Computed values

Cs$_{12}$Pb$_{11}$GeBr$_{24}$Cl$_{12}$ (P1); r²SCAN; mean atomic volume: 37.4 Å³ per atom
paramontroseite vanadium dioxide (Pnma); HSE; mean atomic volume: 10.7 Å³ per atom; vs experiment: volume = 11.21 Å³/atom (diffraction)
barium niobium tungsten oxide (Ba$_{4}$Nb$_{2}$WO$_{12}$) (R3m); r²SCAN+rVV10; mean atomic volume: 14.1 Å³ per atom
TlNbTeO$_{6}$ (Ima2); r²SCAN; mean atomic volume: 15.3 Å³ per atom
lanthanum palladium selenide (La$_{5}$PdSe$_{4}$) (I4/mmm); r²SCAN; mean atomic volume: 28.5 Å³ per atom
SbTeSe4 (P-1); r²SCAN+rVV10; mean atomic volume: 27.5 Å³ per atom
PZT 60/40 (Cm); r²SCAN; mean atomic volume: 13.8 Å³ per atom
holmium copper silicide (Ho$_{2}$CuSi$_{3}$) (Fmmm); r²SCAN; mean atomic volume: 18.3 Å³ per atom
magnesium zinc arsenide (Mg$_{2}$ZnAs$_{2}$) (P3m1); r²SCAN; mean atomic volume: 19.9 Å³ per atom
lithium barium yttrium telluride (LiBaYTe$_{3}$) (Cmcm); r²SCAN+rVV10; mean atomic volume: 32.1 Å³ per atom
barium lanthanum zirconium oxide (Ba$_{8}$LaZr$_{7}$O$_{24}$) (Pm-3m); r²SCAN0; mean atomic volume: 15.2 Å³ per atom
intermetallic HfIrCu (Cmcm); r²SCAN; mean atomic volume: 16.1 Å³ per atom